Crystal	Symmetry	System	observed	Theory	Remark	Result
Ta₂PdS₃Se₃	Cm	-	-	r2SCAN	-	theoretical E_gap 0.00 eV
ordered Ga₀.₅Al₀.₅N	P3m1	neutral missing Al atom (site 1 of 3), 48-atom simulation cell	-	r2SCAN	-	net μ_spin per cell 3 Bohr magnetons; largest local magnetic moment (spin contribution) 0.575 Bohr magnetons
Al5GaN6	P31m	(10-10) surface, 9.4 Å film	-	HSE06@PBE	-	VBM depth below vacuum 6.76 eV
ordered Sn₀.₁₂₅Si₀.₃₇₅Ge₀.₅	P4̄3m	Al dopant on a Sn site, 1-in-4 replacement	-	PET-OMat-S (machine-learned potential)	-	substitution energy -0.12 eV
VTaO₅	P2₁/m	-	VTaO5 (Pnma): volume 16.19 Å³/atom (diffraction)	PBE	-	volume 13.2 Å^3/atom
Al₂Ga₂As₃P	Pm	Fe dopant on a Ga site (next to 2 As and 2 P), 1-in-8 replacement	-	PBEsol	doubtful: the moment doesn't fit the electron count, so bands are partly filled on this k-mesh	theoretical largest gap near E_F 0.360 eV; theoretical HOMO-LUMO gap 0.000 eV
MoW₅NbTa	R3m	neutral antisite W on the Ta sublattice, 32-atom simulation cell	-	r2SCAN	-	density of states within about 0.4 eV of the Fermi energy 0.396 states/eV per atom
anatase-type iridium oxide	-	-	IrO2 (P42/mnm): volume 10.68 Å³/atom (diffraction)	MACE-MPA-0 (machine-learned potential)	-	volume 12.9 Å^3/atom
ordered Ga₀.₄Al₀.₆(010) slab	Immm	slab thickness = 4.1 Å	-	rSCAN	-	density of states within about 0.2 eV of the Fermi energy 0.550 states/eV per atom
Sn₃S₂Se₄	P3m1	Sb dopant on a Sn site (site 3 of 3), 1-in-12 replacement	-	PBE+D3(BJ)	-	substitution energy 0.72 eV
ordered SnS₀.₅Te₀.₅(010) slab	Cm	slab thickness = 6.4 Å	-	HSE06@PBE	doubtful: the step to a band edge, which was taken from another method's bands, may not hold here	VBM depth below vacuum 4.44 eV
beta-gallium selenide	P6₃/mmc	two-dimensional crystal, number of layers: 3	GaSe (P-6m2): ionisation energy 5.4 eV (ultraviolet photoemission in ultrahigh vacuum)	HSE06@PBE	-	VBM depth below vacuum 5.69 eV
VHfO₄	F222	-	-	PBE	-	largest local magnetic moment (spin contribution) 0.993 Bohr magnetons
GaIn₅Te₅Se	-	two-dimensional crystal	-	PBE0@PBE	-	VBM depth below vacuum 6.19 eV
WSSe	Pm	sheet, 4 layers	-	optB86b-vdW	doubtful	conduction band minimum below the vacuum level 3.94 eV
nickel(001) slab	-	slab thickness = 14.1 Å	-	PBE	-	density of states within about 0.2 eV of the Fermi energy 1.731 states/eV per atom; spin polarization around the Fermi energy -80.88 %; largest local magnetic moment (spin contribution) 0.718 Bohr magnetons
ordered Mg₀.₅Zn₀.₅O	P4̄m2	-	-	LDA	-	volume 11.6 Å^3/atom
AlPt(110) slab	P4/mmm	slab thickness = 13.7 Å	-	LDA	-	density of states within about 0.2 eV of the Fermi energy 0.337 states/eV per atom
zinc-blende GaAs	F-43m	(110) surface, 16.0 Å film	bulk GaAs (zincblende, F-43m): band gap 1.42 eV (300 K, spectroscopic ellipsometry)	revPBE	-	theoretical minimum direct energy gap 0.938 eV
PbFCl	P63/mmc	(11-20) surface, 4.3 Å film	-	r2SCAN	-	conduction band minimum below the vacuum level 2.66 eV
wurtzite magnesium oxide(112̄0) slab	-	slab thickness = 5.0 Å	-	r2SCAN	-	mean nearest-neighbor separation 1.918 angstrom; distance between the top and bottom atomic planes of the slab 3.228 angstrom; closest atom–atom distance 1.900 angstrom
SnSi5Ge6	P3m1	neutral O interstitial, 36-atom cell, from the pure elements	-	PBE	doubtful: it includes the strain energy of another functional's geometry	E_form -1.76 eV
TaAs2	C2/m	Nb substituting for Ta, 8.33% Nb	-	PBEsol	-	theoretical HOMO-LUMO gap 0.000 eV
cesium telluride(001) slab	Pnma	slab thickness = 5.7 Å	Cs2Te (Pnma): ionisation energy 3.5 eV (photoemission threshold)	PBEsol	-	VBM depth below vacuum 2.41 eV
NiCoGeSi(010) slab	Pmc2₁	slab thickness = 5.8 Å	-	PBE	-	density of states within about 0.2 eV of the Fermi energy 0.458 states/eV per atom
ordered GaSe₀.₅S₀.₅	P6₃mc	two-dimensional crystal, number of layers: 4	-	LDA	-	theoretical E_gap 1.13 eV
tetragonal sodium niobate	P4/mbm	-	NaNbO3 (orthorhombic, Pbcm): formation enthalpy -1287 kJ/mol (298 K)	LDA	-	formation enthalpy -2.88 eV atom⁻¹
rutile SnO2	P42/mnm	(110) surface, 10.1 Å film	bulk SnO2 (P42/mnm): band gap 3.5 eV (approximate)	PBEsol	-	theoretical minimum direct energy gap 0.888 eV
C49 titanium disilicide(001) slab	-	slab thickness = 8.9 Å	-	LDA	doubtful	density of states within about 0.2 eV of the Fermi energy 0.350 states/eV per atom
MgCdZn2O4	P3m1	-	-	PBE	-	lowest zone-centre optic mode frequency (negative when imaginary) 51.96 cm⁻¹
vanadium dioxide(010) slab	Pnma	slab thickness = 7.7 Å	-	PBE	-	mean nearest-neighbor separation 1.766 angstrom; distance between the top and bottom atomic planes of the slab 6.020 angstrom; closest atom–atom distance 1.728 angstrom
C14 Laves phase Li₂Ca(101̄0) slab	P6₃/mmc	slab thickness = 5.3 Å	-	PBEsol	-	density of states within about 0.2 eV of the Fermi energy 0.781 states/eV per atom